Simulation summary

Calculations on H2Na2SSe (space group Pm, no. 6) with PBEsol yield a calculated energy band gap of 2.7 eV.

With vdW-DF-cx+U, we obtain for Ba3CaFeO9Ru (space group P3m1, no. 156) a calculated energy band gap of 0.0 eV.

Calculations on Mg4Se3Te (space group Cm, no. 8) (uniaxially strained by +0.5% along [010]) with LDA yield a calculated energy band gap of 2.0 eV.

With HSE06, we obtain for O3S3Ti4 (space group C2, no. 5) (remark: doubtful) a calculated energy band gap of 1.4 eV.

Calculations on CaMg5Se6 (space group C2/m, no. 12) (2 GPa) with HSE06 yield a calculated energy band gap of 3.1 eV.

With DD-r²SCANH, we obtain for MgPb2S4Sn (space group C2/m, no. 12) (3 GPa) a calculated energy band gap of 0.8 eV.

Calculations on CuScSi (space group P63/mmc, no. 194) (+0.8% equibiaxial strain in (0001)) with HSE06 yield a calculated energy band gap of 0.0 eV.

With HSE06, we obtain for titanium(IV) selenide (space group Pbca, no. 61) a calculated energy band gap of 0.7 eV. When TiSe2 (P-3m1) is measured, the band gap is 0.07 eV.